Simulation summary

Task: estimate the r²SCAN+D3(BJ) result for TiPt$_2$S$_2$Se$_4$ (space group P$\bar{3}$m1, no. 164) ((0001) plane strained biaxially by +1%).
Answer: lattice constant a 3.666 Å, c-axis lattice parameter 16.19 Å, crystallographic density D$_x$ 7.208 g/cc, average nearest-neighbor distance 2.493 Å, shortest Pt–neighbor distance in the first coordination shell 2.495 Å and longest Pt–X distance (X = first-shell neighbor) 2.503 Å

Task: estimate the r2SCAN result for Li$_2$HfF$_6$ (space group P$\bar{3}$1m, no. 162) (at a pressure of 9 GPa).
Answer: cell volume per atom 9.8 Å³ per atom
Measurements on Li2HfF6 (P-31m) at ambient pressure find a volume of 11.06 Å³/atom (293 K, diffraction).

Task: estimate the r2SCAN result for V3MnGa2C2 (space group P-3m1) (P-3m1 order with 0% unlike pairs).
Answer: cell volume per atom 11.7 Å³ per atom

Task: estimate the PBEsol+D3(BJ) result for Na$_9$PTe$_3$ (space group Pm$\bar{3}$m, no. 221).
Answer: G$_{VRH}$ 14.82 GPa, modulus of elasticity (Hill average) 37.56 GPa, elastic stiffness coefficient c$_{11}$ 39.98 GPa, elastic stiffness coefficient c$_{12}$ 20.34 GPa and elastic stiffness coefficient c$_{44}$ 19.53 GPa